Computed values

tungsten molybdenum sulfide WMoS4 (space group No. 187) by DFT-HSE06 => theoretical bandgap energy 1.3 eV; vs observed: WMoS4 (alloy, P63/mmc): band gap = 1.4 eV (photoluminescence at ambient conditions)
scandium indium gallium oxide Sc2InGaO6 (space group No. 8) by DFT-r2SCAN (remark: doubtful: it includes the strain energy of another functional's geometry) => formation energy per atom -2.8 eV atom⁻¹
YInN2 (space group P-3m1) by DFT-PBEsol => softest optical mode frequency at q = 0 (negative if unstable) 62.44 cm⁻¹
MnCo3 intermetallic (space group No. 221) by optB88-vdW (remark: doubtful) => N(E) within ~0.2 eV of EF 2.000 states/eV per atom, mean Fermi speed 2.135 10⁵ m/s
La2Ag17 intermetallic (space group No. 166) by DFT-PBEsol => elastic constant C33 158.7 GPa, elastic constant C44 21.42 GPa, Poisson's ratio from the Hill-averaged bulk and shear moduli 0.371, longitudinal sound velocity vl (polycrystalline) 3.769 km s⁻¹, transverse acoustic velocity vT in polycrystalline form 1.705 km s⁻¹, Debye temperature (elastic) 214.2 K
gold antimonide Au5Sb (space group No. 155) by DFT-PBE => average volume per atom 19 Å^3/atom
cadmium manganese zinc telluride Cd2MnZnTe4 (space group No. 8) by SevenNet-0+D3(BJ) (machine-learned potential) => arithmetic mean of the Voigt and Reuss shear moduli 8.85 GPa, E_Hill 24.78 GPa, Poisson's ratio from the Hill-averaged bulk and shear moduli 0.400, longitudinal sound velocity vl (polycrystalline) 3.085 km s⁻¹, transverse acoustic velocity vT in polycrystalline form 1.257 km s⁻¹, Debye temperature (elastic) 133.8 K
Al3PAs2 (space group No. 119) by GFN1-xTB (tight binding) => elastic constant C44 41.25 GPa, Poisson's ratio from the Hill-averaged bulk and shear moduli 0.300, empirically estimated Vickers hardness 4.733 GPa, longitudinal sound velocity vl (polycrystalline) 5.714 km s⁻¹, transverse acoustic velocity vT in polycrystalline form 3.052 km s⁻¹, Debye temperature (elastic) 364.9 K
Sc2MgGeO6 (space group No. 14) by rigid-ion Morse (force field) => incompressibility 161 GPa
Ti3SiO8 (space group C2/m), +1% biaxial strain in the (001) plane by GFN1-xTB (tight binding) => average volume per atom 9 Å^3/atom
indium aluminum arsenide In6AlAs7 (space group No. 8), -0.8% [100] uniaxial strain by MACE-MPA-0 (machine-learned potential) => energy difference ΔE with respect to the unstrained lattice 0.206 meV per atom, longitudinal stress in uniaxial tension (+) or compression (−) -0.284 GPa
zinc manganese telluride ZnMn3Te4 (space group No. 164) by DFT (LDA) => magnetic moment 1.4 μB per atom